Simulation summary

HSE06+D3 gives scheelite-type calcium molybdenum oxide (I4₁/a) a lattice parameter along the a axis of 5.181 Å and a lattice constant c of 11.296 Å. As measured, CaMoO4 (I41/a) has a = 5.226, c = 11.43 Å (scheelite, 298 K, X-ray diffraction). HSE06 predicts that vanadyl molybdate (VMoO₅) (P4/n) (on the r2SCAN+U+rVV10 structure) has a calculated band gap of 3.15 eV. When it is measured, the optical gap is 0.9 eV (direct allowed plot, lower of two edges, photoacoustic spectroscopy). rVV10 predicts that C15 V₂Zr (Fd3̄m) has an E_f of 0.05 eV per atom. HSE06+D3 predicts that LaOs₄Sb₁₂ (Im3̄) has a lattice parameter along the a axis of 9.180 Å. Experiment gives it a = 9.308 Å.